Calculated properties

Within DFT (r2SCAN), C40 VSi2 (P6422) is found to have a N(E) within ~0.2 eV of EF of 0.543 states/eV per atom.
Within DFT (r2SCAN), cubic Laves phase CaPd2 (under 12 GPa pressure) is found to have a N(E) within ~0.2 eV of EF of 0.491 states/eV per atom and a temperature of fusion (T_fus) of 1999 K. In the lab, CaPd2 (Fd-3m) at ambient pressure shows a melting point of 1573 K.
Within AM05, Ti4CdAlC2 (P-6m2, hexagonal) is found to have a N(E) within ~0.2 eV of EF of 0.510 states/eV per atom.
Ba2RuTaO6 (Fm-3m) was studied in DFT (r2SCAN), where its N(E) within ~0.2 eV of EF equals 0.337 states/eV per atom, its spin polarisation of the electronic states near the Fermi level equals -99.83 % and its largest local spin magnetic moment μ_spin equals 0.783 μB.
NiPd3 (Pm-3m) was studied in DFT (PBEsol), where its N(E) within ~0.2 eV of EF equals 1.758 states/eV per atom, its mean Fermi velocity ⟨vF⟩ equals 2.677 10⁵ m/s, its spin polarisation of the electronic states near the Fermi level equals -52.34 %, its modulus of rigidity (Hill average) equals 69.69 GPa, its Hill-averaged Young's modulus equals 187.8 GPa and its elastic stiffness c11 equals 262.4 GPa.
Within RPBE, Hf2ZrSe6 (P-3m1, trigonal) (remark: doubtful) is found to have a N(E) within ~0.2 eV of EF of 0.275 states/eV per atom.
Within optB88-vdW, NaAsTe2 (P4/mbm, tetragonal) (under 4.5 GPa pressure) is found to have a N(E) within ~0.2 eV of EF of 0.533 states/eV per atom.
Within DFT (PBEsol), a sheet of SnVS2Se2 is found to have a N(E) within ~0.2 eV of EF of 0.379 states/eV per atom, a spin polarisation of the electronic states near the Fermi level of 28.37 % and a largest local spin magnetic moment μ_spin of 0.494 μB.
Within WC, HgSnAsBi (R3m, rhombohedral) (under 4 GPa pressure) is found to have a N(E) within ~0.2 eV of EF of 0.425 states/eV per atom.
Within DFT (PBEsol), LuAu2 (I4/mmm, tetragonal) is found to have a N(E) within ~0.2 eV of EF of 0.317 states/eV per atom, a mean Fermi velocity ⟨vF⟩ of 7.288 10⁵ m/s, a directionally averaged bare plasma frequency of 5.168 eV, an in-plane Drude plasma frequency of 5.195 eV, an ωp ∥ c of 5.114 eV and a directionally averaged resistivity–mean free path product of 15.28 10⁻¹⁶ Ω m².
Within DFT (LDA), MnFe2Ni (P4/mmm, tetragonal) (uniaxial [001] strain of +2%) (remark: doubtful) is found to have a N(E) within ~0.2 eV of EF of 1.314 states/eV per atom, a mean Fermi velocity ⟨vF⟩ of 2.821 10⁵ m/s, a spin polarisation of the electronic states near the Fermi level of -1.89 %, a largest local spin magnetic moment μ_spin of 1.278 μB, a strain energy Es of 2.813 meV per atom and a uniaxial stress (+ tensile, − compressive) of 4.625 GPa.
ordered Zr0.5Ti0.5PtSi2 (Pm, monoclinic) was studied in DFT (PBE), where its N(E) within ~0.2 eV of EF equals 0.357 states/eV per atom.